With r2SCAN meta-GGA, we obtain for tetragonal Mn<sub>2</sub>Rh in I4/mmm, #139 a net magnetization of 0.00 μ_B/atom.
With a Pourbaix diagram (r2SCAN, with tabulated energies of ions and oxides), we obtain for monoclinic HfO<sub>2</sub> (hafnium dioxide) in C2/m, #12 (pH: 7) a ΔG<sub>pbx</sub> (pH 7, 1.23 V) of 0.11 eV atom⁻¹, a fraction of atoms, not counting oxygen and hydrogen, that pass into solution or the gas phase at pH 7 and a potential of 1.23 V of 100 % and a PBR based on oxygen-containing solid products (pH 7, 1.23 V) of 0.0.
With r2SCAN meta-GGA, we obtain for LaAl in Cmcm a largest atom-resolved magnetic moment of 0.04 μB, a saturation magnetic polarisation J<sub>s</sub> of 0.03 T and a magnitude of the spin polarization at the Fermi level of 44 %.
Calculations on tetragonal EuRh<sub>2</sub>Ge<sub>2</sub> in I4/mmm, #139 with r2SCAN meta-GGA yield a crystallographic density D<sub>x</sub> of 9.11 g cm⁻³, an E<sub>hull</sub> (compound itself excluded from the hull) of -113 meV/atom, an E<sub>coh</sub> of 5.06 eV atom⁻¹ and a total density of states (TDOS) at E<sub>F</sub> of 0.49 per eV per atom.
With the learned potential PET-MAD, at its own relaxed structure and not DFT's, we obtain for hexagonal LaCuSb in P6<sub>3</sub>/mmc, #194 a MLIP-relaxed volume of 24.82 A^3/atom, a formation energy after relaxation with a machine-learned potential only of -0.903 eV atom⁻¹ and an energy above hull after MLIP-only relaxation of 103 meV/atom.
With PBE0, we obtain for trigonal TlLu(CO<sub>3</sub>)<sub>2</sub> in P321, #150 a calculated VBM–CBM gap of 5.94 eV.
With r2SCAN meta-GGA, we obtain for monoclinic LuYTaVO<sub>8</sub> in C2, #5 a net magnetization of 0.00 μ_B/atom.
With r2SCAN+rVV10, we obtain for monoclinic Ra<sub>2</sub>GaF<sub>7</sub> in C2/m, #12 a calculated lowest direct bandgap of 6.51 eV.
Calculations on cubic Fe<sub>2</sub>MoAl in Fm-3m, #225 with r2SCAN meta-GGA yield an average volume per atom of 13.0 A^3/atom.
Calculations on CrSiP2N6 in C2/c with r2SCAN meta-GGA yield a calculated lowest direct bandgap of 0.71 eV.
Calculations on tetragonal Y<sub>2</sub>Cu<sub>2</sub>In in P4/mbm, #127 with r2SCAN meta-GGA yield a shear modulus of 33 GPa and a modulus of elasticity of 87 GPa.
With a fit to the RPA's screening (on r2SCAN's bands), we obtain for monoclinic RaCaI<sub>4</sub> in P2/c, #13 a screening parameter μ of 1.15 Å⁻¹.
Calculations on orthorhombic BaSm<sub>2</sub>CoO<sub>5</sub> in Immm, #71 with HSE06 hybrid DFT yield a crystallographic density D<sub>x</sub> of 7.37 g cm⁻³ and an E<sub>hull</sub> (compound itself excluded from the hull) of -7 meV/atom.
With r2SCAN+U, we obtain for rhombohedral ZnFe<sub>5</sub>O<sub>8</sub> in R3m, #160 a calculated VBM–CBM gap of 0.24 eV.
With r2SCAN meta-GGA, we obtain for Na2OsTaO6 in C2/m a crystallographic density D<sub>x</sub> of 7.44 g cm⁻³, an E<sub>coh</sub> of 5.69 eV atom⁻¹ and a total density of states (TDOS) at E<sub>F</sub> of 0.061 per eV per atom.
Calculations on tetragonal CaRuGeH in P4/nmm, #129 with r2SCAN meta-GGA yield an average volume per atom of 16.6 A^3/atom.
With r2SCAN meta-GGA, we obtain for ScCrN2 in R-3m a crystallographic density D<sub>x</sub> of 5.20 g cm⁻³, an E<sub>hull</sub> (compound itself excluded from the hull) of -22 meV/atom and an E<sub>coh</sub> of 5.82 eV atom⁻¹.
With r2SCAN meta-GGA, we obtain for Sr2MnSbO6 in C2/m a net magnetization of 0.40 μ_B/atom.
With r2SCAN meta-GGA, we obtain for rhombohedral Ca<sub>5</sub>Lu<sub>3</sub>As<sub>6</sub> in R3, #146 a formation energy from the elements of -1.41 eV atom⁻¹.
With r2SCAN meta-GGA, we obtain for tetragonal V<sub>2</sub>Sb in I4/mmm, #139 a net magnetization of 0.00 μ_B/atom.
Calculations on tetragonal Be<sub>2</sub>(SO<sub>4</sub>)F<sub>2</sub> in I-42m, #121 with DD-r2SCANH yield a minimum direct energy gap less the fundamental gap with the dielectric-dependent hybrid DD-r²SCANH of 0.09 eV.
Calculations on hexagonal AsF<sub>5</sub> (arsenic(V) fluoride) in P6<sub>3</sub>/mmc, #194 with r2SCAN+rVV10 yield a net magnetization of 0.00 μ_B/atom.
With r2SCAN meta-GGA, we obtain for triclinic RbCON<sub>4</sub>H in P-1, #2 a net magnetization of 0.00 μ_B/atom.
With r2SCAN+U, we obtain for Ba2MnIrO6 in Fm-3m an average volume per atom of 13.6 A^3/atom.